DFT results

## CaHgGa6 (No. 123), at 5 GPa
DFT (r2SCAN) results
a-axis lattice constant: 4.490 Å
cell parameter along the c axis: 7.661 Å
crystallographic density D_x: 7.086 g cm⁻³
average nearest-neighbor distance ⟨d_NN⟩: 2.612 Å
average nearest-neighbor distance at the 8-coordinate Hg site: 2.669 Å

## YScGaN3 (No. 44), at 10 GPa
DFT (r2SCAN) results
a-axis lattice constant: 3.163 Å
cell length b: 4.610 Å
cell parameter along the c axis: 9.413 Å
crystallographic density D_x: 5.943 g cm⁻³
average nearest-neighbor distance ⟨d_NN⟩: 2.171 Å
shortest Ga nearest-neighbour distance: 2.103 Å

## CsCuF3 (No. 127)
hybrid DFT (HSE06) results
a-axis lattice constant: 6.563 Å
cell parameter along the c axis: 3.969 Å
crystallographic density D_x: 4.923 g cm⁻³
average nearest-neighbor distance ⟨d_NN⟩: 2.128 Å

## Mn2FeCoN4 (No. 82)
DFT (PBEsol) results
a-axis lattice constant: 4.179 Å
cell parameter along the c axis: 8.465 Å
crystallographic density D_x: 6.307 g cm⁻³
average nearest-neighbor distance ⟨d_NN⟩: 1.809 Å

## Co2Ni3PtSi6 (No. 6)
DFT (r2SCAN) results
a-axis lattice constant: 5.653 Å
cell length b: 3.251 Å
cell parameter along the c axis: 7.716 Å
crystallographic density D_x: 7.727 g cm⁻³
average nearest-neighbor distance ⟨d_NN⟩: 2.328 Å
β (conventional cell): 94.80 °

## cyclododecasulfur (sulphur), +2.4% isotropic strain within the (010) plane
r2SCAN+D3(BJ) results
a-axis lattice constant: 4.740 Å
cell length b: 9.042 Å
cell parameter along the c axis: 14.88 Å
crystallographic density D_x: 2.004 g cm⁻³
average nearest-neighbor distance ⟨d_NN⟩: 2.050 Å
shortest S nearest-neighbour distance: 2.049 Å
lab value: S (Pnnm): a = 4.725, b = 9.104, c = 14.532 Å (diffraction, on the paper's own axes); unstrained S (S12 (orthorhombic), Pnnm): density = 2.036 g/cm³

## Rh4CuZnGa2 (No. 123), 33% unlike-species pairs, P4/mmm ordering
DFT (r2SCAN) results
a-axis lattice constant: 4.220 Å
cell parameter along the c axis: 5.965 Å
crystallographic density D_x: 10.63 g cm⁻³
average nearest-neighbor distance ⟨d_NN⟩: 2.577 Å

## ferroelectric orthorhombic hafnia, [001] axis strained uniaxially by -1.5%
hybrid DFT (HSE06) results
a-axis lattice constant: 5.260 Å
cell length b: 5.053 Å
cell parameter along the c axis: 4.986 Å
crystallographic density D_x: 10.55 g cm⁻³
average nearest-neighbor distance ⟨d_NN⟩: 2.060 Å
shortest O nearest-neighbour distance: 2.034 Å
lab value: unstrained HfO2 (tetragonal, P42/nmc): density = 10 g/cm³

## MoMnF5 (No. 15)
DFT (r2SCAN) results
a-axis lattice constant: 8.813 Å
cell length b: 6.563 Å
cell parameter along the c axis: 7.633 Å
crystallographic density D_x: 4.070 g cm⁻³
average nearest-neighbor distance ⟨d_NN⟩: 2.033 Å
β (conventional cell): 114.7 °

## AuCoO2 (P63/mmc), -2.25% uniaxial strain along [0001]
hybrid DFT (HSE06) results
a-axis lattice constant: 2.911 Å
crystallographic density D_x: 11.05 g cm⁻³
average nearest-neighbor distance ⟨d_NN⟩: 1.943 Å
⟨ε_⊥⟩: 0.697 %

## PdZrF6 (No. 148), at 6 GPa
DFT (r2SCAN) results
a-axis lattice constant: 4.913 Å
crystallographic density D_x: 5.054 g cm⁻³
average nearest-neighbor distance ⟨d_NN⟩: 2.023 Å
shortest Zr nearest-neighbour distance: 2.008 Å
longest Zr bond length in the first coordination shell: 2.008 Å
ΔV/V: -14.89 %

## Pb2Sn6Se7S (No. 8), +2% isotropic strain within the (010) plane
r2SCAN+rVV10 results
a-axis lattice constant: 12.94 Å
cell length b: 8.380 Å
cell parameter along the c axis: 8.797 Å
crystallographic density D_x: 6.399 g cm⁻³
average nearest-neighbor distance ⟨d_NN⟩: 2.725 Å
shortest Se nearest-neighbour distance: 2.692 Å

## LiBi2NbO6 (No. 146), 71% unlike-species pairs, R3 ordering
DFT (PBEsol) results
remark: doubtful: a label or description may not fit the structure that was computed
a-axis lattice constant: 5.665 Å
cell parameter along the c axis: 14.19 Å
crystallographic density D_x: 7.757 g cm⁻³
average nearest-neighbor distance ⟨d_NN⟩: 2.055 Å

## HfSn2Te6 (No. 12), [001] axis strained uniaxially by -0.5%
r2SCAN+D3(BJ) results
a-axis lattice constant: 15.14 Å
cell length b: 3.993 Å
cell parameter along the c axis: 9.865 Å
crystallographic density D_x: 6.766 g cm⁻³
average nearest-neighbor distance ⟨d_NN⟩: 2.899 Å
shortest Sn nearest-neighbour distance: 2.919 Å

## Ti4Ir2Co4NiPtAl4 (No. 121)
DFT (r2SCAN) results
a-axis lattice constant: 5.988 Å
cell parameter along the c axis: 11.94 Å
crystallographic density D_x: 9.101 g cm⁻³
average nearest-neighbor distance ⟨d_NN⟩: 2.567 Å
shortest Ni nearest-neighbour distance: 2.551 Å
longest Ni bond length in the first coordination shell: 2.555 Å

## Bi2SbS2 (No. 12)
hybrid DFT (HSE06) results
a-axis lattice constant: 11.63 Å
cell length b: 4.177 Å
cell parameter along the c axis: 12.90 Å
crystallographic density D_x: 6.994 g cm⁻³
average nearest-neighbor distance ⟨d_NN⟩: 2.621 Å
β (conventional cell): 113.7 °

## Ga7NP3As3 (No. 160), at 4.5 GPa
DFT (r2SCAN) results
a-axis lattice constant: 3.779 Å
cell parameter along the c axis: 64.82 Å
crystallographic density D_x: 5.093 g cm⁻³
average nearest-neighbor distance ⟨d_NN⟩: 2.266 Å
shortest P nearest-neighbour distance: 2.313 Å
longest P bond length in the first coordination shell: 2.321 Å

## tetragonal Ba2CaReO6
DFT (PBEsol) results
remark: doubtful: the cell's symmetry or starting geometry may have kept it from a lower structure
a-axis lattice constant: 5.878 Å
cell parameter along the c axis: 8.314 Å
average nearest-neighbor distance ⟨d_NN⟩: 2.145 Å
lab value: a = 5.896, c = 8.375 Å (diffraction)

## CuNbO3 (No. 14), +1.6% isotropic strain within the (100) plane
DFT (r2SCAN) results
a-axis lattice constant: 5.526 Å
cell length b: 5.209 Å
cell parameter along the c axis: 7.812 Å
crystallographic density D_x: 6.076 g cm⁻³
average nearest-neighbor distance ⟨d_NN⟩: 1.928 Å
ε_⊥ (normal to the (100) plane): -2.214 %

## BaLa2MgS5 (I4/mcm)
DFT (r2SCAN) results
a-axis lattice constant: 8.021 Å
cell parameter along the c axis: 13.96 Å
crystallographic density D_x: 4.435 g cm⁻³
average nearest-neighbor distance ⟨d_NN⟩: 2.655 Å
shortest Ba nearest-neighbour distance: 3.446 Å
longest Ba bond length in the first coordination shell: 3.491 Å

## AgInSe2 (silver indium diselenide) (No. 160), 50% unlike-species pairs, Pm ordering
DFT (PBEsol) results
a-axis lattice constant: 4.234 Å
cell parameter along the c axis: 21.02 Å
crystallographic density D_x: 5.751 g cm⁻³
average nearest-neighbor distance ⟨d_NN⟩: 2.576 Å
lab value: AgInSe2 (chalcopyrite, I-42d): density = 5.81 g/cm³ (X-ray)

## Sr2Zn2As3 (No. 12)
DFT (r2SCAN) results
a-axis lattice constant: 16.28 Å
cell length b: 4.284 Å
cell parameter along the c axis: 11.97 Å
crystallographic density D_x: 5.241 g cm⁻³
average nearest-neighbor distance ⟨d_NN⟩: 2.699 Å
β (conventional cell): 126.3 °
lab value: a = 16.212, b = 4.275, c = 11.955 Å (on the paper's own axes)

## CH6F6N3As (No. 166), at 1.5 GPa
r2SCAN+D3(BJ) results
a-axis lattice constant: 8.212 Å
cell parameter along the c axis: 15.36 Å
crystallographic density D_x: 2.766 g cm⁻³
ΔV/V: -6.586 %

## FrRbMnF5 (No. 47)
hybrid DFT (HSE06) results
a-axis lattice constant: 4.235 Å
cell length b: 6.085 Å
cell parameter along the c axis: 6.679 Å
crystallographic density D_x: 4.423 g cm⁻³
average nearest-neighbor distance ⟨d_NN⟩: 2.207 Å